Calculated properties

When unstrained GaAs (F-43m) is measured, the highest zone-centre phonon is 269 cm⁻¹ (far-infrared ellipsometry). At the GFN1-xTB (tight binding) level, zinc-blende GaAs (biaxially strained by -1% in the (001) plane) (remark: without LO-TO splitting) shows a highest optical phonon frequency at Γ of 217 cm^-1.
At the GFN1-xTB (tight binding) level, hcp Pd (P63/mmc, No. 194) (biaxially strained by +1% in the (10-10) plane) (remark: without LO-TO splitting) shows a highest optical phonon frequency at Γ of 175 cm^-1.
According to PET-OMat-S+D3(BJ) (machine-learned potential), InGa5Al2Sb8 (Cm) (remark: without LO-TO splitting) has a highest optical phonon frequency at Γ of 318 cm^-1.
According to MACE-MPA-0 (machine-learned potential), half-Heusler LiZnAs (remark: without LO-TO splitting) has a highest optical phonon frequency at Γ of 311 cm^-1.
According to PET-OMat-S+D3(BJ) (machine-learned potential), monoclinic HfSnS2Se2 (P2/m, No. 10) (biaxially strained by +1.5% in the (100) plane) (remark: without LO-TO splitting) has a highest optical phonon frequency at Γ of 295 cm^-1.
At the MACE-MPA-0 (machine-learned potential) level, orthorhombic YScAl2N4 (Pmmm, No. 47) (remark: without LO-TO splitting) shows a highest optical phonon frequency at Γ of 686 cm^-1.
According to DFT (PBE), cubic HgSO4 (F-43m, No. 216) (remark: without LO-TO splitting) has a highest optical phonon frequency at Γ of 1072 cm^-1.
When ScN (Fm-3m) is measured, the highest zone-centre phonon is 340.7 cm⁻¹ (film, spectroscopic ellipsometry). At the optB88-vdW level, cubic ScN (under uniaxial strain of +1.5% in the [001] direction) (remark: without LO-TO splitting) shows a highest optical phonon frequency at Γ of 292 cm^-1.
According to MACE-MPA-0 (machine-learned potential), monoclinic Na2TaNbO6 (C2, No. 5) (remark: without LO-TO splitting) has a highest optical phonon frequency at Γ of 724 cm^-1.
At the DFT (PBEsol) level, tetragonal CoPtSi4 (P4/mmm, No. 123) (remark: without LO-TO splitting) shows a highest optical phonon frequency at Γ of 419 cm^-1.
According to MACE-MPA-0 (machine-learned potential), monoclinic Ba2Sn2Se3Te3 (Cm, No. 8) (remark: doubtful: it relaxed to a cell whose proportions differ from the given one's by over 8%; without LO-TO splitting) has a highest optical phonon frequency at Γ of 204 cm^-1.
According to DFT (PBE), orthorhombic TiZr2O6 (Immm, No. 71) (at 3 gigapascals) (remark: without LO-TO splitting) has a highest optical phonon frequency at Γ of 650 cm^-1.
According to PET-OMAD-S (machine-learned potential), a 2D sheet of SnO (uniaxially strained by +4.8% along a shortest lattice vector, transverse dimensions unchanged) (remark: without LO-TO splitting) has a highest optical phonon frequency at Γ of 445 cm^-1.
According to PET-OMAD-S (machine-learned potential), SnHgSeTe (P4/mmm) (remark: without LO-TO splitting) has a highest optical phonon frequency at Γ of 145 cm^-1.
According to DFT-LDA, rhombohedral NiSnI6 (R3, No. 146) (remark: without LO-TO splitting) has a highest optical phonon frequency at Γ of 176 cm^-1.
At the DFT (PBE) level, tetragonal ordered Sn0.25Si0.25Ge0.5 (I-42d, No. 122) (under uniaxial strain of +2% in the [001] direction) (remark: without LO-TO splitting) shows a highest optical phonon frequency at Γ of 365 cm^-1.
At the DFT (PBEsol) level, tetragonal Si2CGe (I-42d, No. 122) (biaxially strained by -1% in the (001) plane) (remark: without LO-TO splitting) shows a highest optical phonon frequency at Γ of 714 cm^-1.
At the DFT (PBEsol) level, a 2D sheet of GaTe (remark: without LO-TO splitting) shows a highest optical phonon frequency at Γ of 289 cm^-1.
At the SevenNet-0 (machine-learned potential) level, Sr2NbTiO6 (I4/m) (remark: without LO-TO splitting) shows a highest optical phonon frequency at Γ of 670 cm^-1.
At the DFT (PBEsol) level, tetragonal LaBiAl2O6 (I-42m, No. 121) (remark: without LO-TO splitting) shows a highest optical phonon frequency at Γ of 741 cm^-1.
According to PET-OMat-S (machine-learned potential), orthorhombic MgW (Cmmm, No. 65) (-3% (010) biaxial strain, out-of-plane dimension fixed) (remark: without LO-TO splitting) has a highest optical phonon frequency at Γ of 338 cm^-1.
According to DFT-LDA, cubic Al3BN4 (P-43m, No. 215) (remark: without LO-TO splitting) has a highest optical phonon frequency at Γ of 774 cm^-1.
At the DFT (PBE) level, trigonal CdZnSSe (P3m1, No. 156) (biaxially strained by +1.2% in the (0001) plane) (remark: without LO-TO splitting) shows a highest optical phonon frequency at Γ of 277 cm^-1.
According to PET-OMAD-S (machine-learned potential), Zn5Sn (R32) (remark: without LO-TO splitting) has a highest optical phonon frequency at Γ of 191 cm^-1.